DFT results

Within PBE+U, VS₂O₆ [P2₁/c, monoclinic] is found to have an energy of formation of -1.85 eV per atom. Within r2SCAN, ZrHf₄N₅ [I4/mmm, tetragonal] (remark: doubtful: it includes the strain energy of another functional's geometry) is found to have an energy of formation of -1.98 eV per atom. Within LDA, HgPbSTe [Pmm2, orthorhombic] (remark: doubtful: it includes the strain energy of another functional's geometry) is found to have an energy of formation of -0.21 eV per atom. ZnSn₃O₄ [Pm3̄m, cubic] was studied in SevenNet-l3i5 (machine-learned potential), where its energy of formation equals -0.83 eV per atom. W₂S₃Se [P3̄m1, trigonal] (P-3m1 order with 5% unlike pairs) was studied in r2SCAN (remark: doubtful: it includes the strain energy of another functional's geometry), where its energy of formation equals -0.82 eV per atom. Within PBE, PbSnAsBi [R3m, rhombohedral] is found to have an energy of formation of 0.15 eV per atom. W2TeO9 [Cmmm] was studied in PBE, where its energy of formation equals -1.68 eV per atom. GeSSe [P3m1, trigonal] was studied in optB86b-vdW, where its energy of formation equals -0.25 eV per atom. NbTaCN [Pmm2, orthorhombic] was studied in LDA (remark: doubtful: it includes the strain energy of another functional's geometry), where its energy of formation equals -0.92 eV per atom. AlGaInAs₃ [P3m1, trigonal] was studied in PBE, where its energy of formation equals -0.34 eV per atom. Within AM05, NbP [P6₃/mmc, hexagonal] (started as wurtzite) is found to have an energy of formation of -0.57 eV per atom. TiNiSi2 [P4/mmm] was studied in WC, where its energy of formation equals -0.58 eV per atom. Sr2HfSnO6 [I4/m] was studied in PBE, where its energy of formation equals -2.86 eV per atom. Within PBE, Sr2BiTaO6 [P4/mmm] is found to have an energy of formation of -2.28 eV per atom. PtRu2CoSi4 [Pm] was studied in SevenNet-0 (machine-learned potential), where its energy of formation equals -0.65 eV per atom. Within PET-OMAD-S (machine-learned potential), Ta3Zr2C3Si2 [R3m] is found to have an energy of formation of -0.68 eV per atom. Within PBEsol, Ca₅OTe₄ [I4/mmm, tetragonal] is found to have an energy of formation of -1.73 eV per atom. Within PBE, SnV₂GeH₂ [Pmm2, orthorhombic] is found to have an energy of formation of -0.01 eV per atom. Ga₂Tl₂S₃Se [Pm, monoclinic] was studied in PBE, where its energy of formation equals -0.34 eV per atom. ReMo₂NbS₈ [P6̄m2, hexagonal] was studied in PET-OMat-S (machine-learned potential) (remark: doubtful: it includes the strain energy of another functional's geometry), where its energy of formation equals -0.74 eV per atom. ReSSe [P6₃mc, hexagonal] was studied in LAK (remark: doubtful: it includes the strain energy of another functional's geometry), where its energy of formation equals -0.11 eV per atom. SnGe₃Se₄ [Pm, monoclinic] was studied in LDA, where its energy of formation equals -0.27 eV per atom. SrRuO3 [I4/mcm] was studied in PBE (remark: doubtful: it includes the strain energy of another functional's geometry), where its energy of formation equals -1.75 eV per atom. Within PBEsol, NbKRb₂O₈ [I4̄2m, tetragonal] is found to have an energy of formation of -1.49 eV per atom. Within PET-MAD-S 1.6+D3(BJ) (machine-learned potential), Cd₇S₅Se₂ [R3m, rhombohedral] is found to have an energy of formation of -0.82 eV per atom. GaScN₂ [P4/mmm, tetragonal] was studied in PBE, where its energy of formation equals -0.89 eV per atom. Within MACE-MPA-0 (machine-learned potential), SnCdS2 [R-3m] is found to have an energy of formation of -0.45 eV per atom. Within LDA, CdMgTe₂ [I4̄2d, tetragonal] is found to have an energy of formation of -0.60 eV per atom. Within WC, cubic ReK₂Cl₆ (remark: doubtful: it includes the strain energy of another functional's geometry) is found to have an energy of formation of -1.33 eV per atom. Experimentally, ReK2Cl6 (Fm-3m) has a formation enthalpy of -1.535 eV/atom (solution thermochemistry). Within PBEsol, SnHfO₄ [P2₁/c, monoclinic] is found to have an energy of formation of -2.65 eV per atom. Within PBEsol, WTeMo₂O₁₂ [Imm2, orthorhombic] is found to have an energy of formation of -1.57 eV per atom. W₃V₂N₅ [P6̄m2, hexagonal] was studied in PET-MAD-S 1.6 (machine-learned potential), where its energy of formation equals -0.69 eV per atom.